Calculated properties

Cu₂Ga₃ in P3̄m1 / DFT (r2SCAN) (remark: without LO-TO splitting) / ω_max(Γ): 232 cm-1
In₃AsSb₂ in P3m1 / DFT-PBEsol (remark: without LO-TO splitting) / ω_max(Γ): 202 cm-1
Rb2KInBr4 in P2/m / DFT-PBEsol (remark: without LO-TO splitting) / ω_max(Γ): 118 cm-1
HfTi₂Au in P4/mmm, keeping the HfZr₂Au lattice / DFT (r2SCAN) (remark: without LO-TO splitting) / ω_max(Γ): 179 cm-1
BeCd₂O₃ in Imm2 / DFT (r2SCAN) (remark: without LO-TO splitting) / ω_max(Γ): 762 cm-1
Sb₂Te₃ in P2₁/m / DFT (r2SCAN) (remark: without LO-TO splitting) / ω_max(Γ): 168 cm-1 [experiment: Sb2Te3 (rhombohedral layered tetradymite type, R-3m): highest zone-centre phonon 165.3 cm⁻¹ (single crystal, 300 K, Raman spectroscopy)]
Sn₅S₂Se₃ in I4/mmm, keeping the Pb₅S₂Se₃ lattice / DFT (r2SCAN) (remark: without LO-TO splitting) / ω_max(Γ): 236 cm-1
Ta₃PtN in Pmmm / MACE-MPA-0 (machine-learned potential) (remark: without LO-TO splitting) / ω_max(Γ): 480 cm-1
Mg₂SeTe in P3m1, at 6 gigapascals / DFT (r2SCAN) (remark: without LO-TO splitting) / ω_max(Γ): 344 cm-1
Zr2MoAu in Fm-3m / DFT (LDA) (remark: without LO-TO splitting) / ω_max(Γ): 196 cm-1
HfMnCoRh in F4̄3m / hybrid DFT (HSE06) (remark: without LO-TO splitting) / ω_max(Γ): 213 cm-1
Mg₅CdO₆ in Amm2 / DFT (r2SCAN) (remark: without LO-TO splitting) / ω_max(Γ): 657 cm-1
Hf₂MnRh in P4/mmm / PET-OMat-S (machine-learned potential) (remark: without LO-TO splitting) / ω_max(Γ): 234 cm-1
Li₅Cl₄F in R3̄m / PET-MAD-S 1.6 (machine-learned potential) (remark: without LO-TO splitting) / ω_max(Γ): 441 cm-1
RbAgC₂ in P4/mmm / DFT (r2SCAN) (remark: without LO-TO splitting) / ω_max(Γ): 2012 cm-1 [experiment: highest zone-centre phonon 1961 cm⁻¹ (powder, Raman)]
La4Pd3O8 in I4/mmm, +1.6% biaxial strain in the (001) plane, other dimensions held / DFT-PBEsol (remark: without LO-TO splitting) / ω_max(Γ): 541 cm-1
ZrPd₆Sb in P4/mmm / PET-OMAD-S (machine-learned potential) (remark: without LO-TO splitting) / ω_max(Γ): 187 cm-1
LaCdSi in I4₁md, keeping the LaAgSi lattice / PET-OMAD-S (machine-learned potential) (remark: without LO-TO splitting) / ω_max(Γ): 344 cm-1
Sn3Ge5 in P-4m2, +1.5% biaxial strain in the (110) plane / DFT-PBEsol (remark: without LO-TO splitting) / ω_max(Γ): 245 cm-1
CsYS₂O₈ in P3̄m1, keeping the CsScS₂O₈ lattice / DFT-PBEsol (remark: without LO-TO splitting) / ω_max(Γ): 1282 cm-1
MgAg₂SnTe₄ in I4̄, uniaxial strain ε = +1.2% along [100] / DFT-PBEsol (remark: without LO-TO splitting) / ω_max(Γ): 247 cm-1
delafossite CuAlO₂ in R3̄m / hybrid DFT (HSE06) (remark: without LO-TO splitting) / ω_max(Γ): 773 cm-1 [experiment: highest zone-centre phonon 767 cm⁻¹ (delafossite, powder, Raman spectroscopy)]
InGa₂BN₄ in Pm / DFT (r2SCAN) (remark: without LO-TO splitting) / ω_max(Γ): 920 cm-1
Sr₂AuP in R3̄m / DFT (r2SCAN) (remark: without LO-TO splitting) / ω_max(Γ): 216 cm-1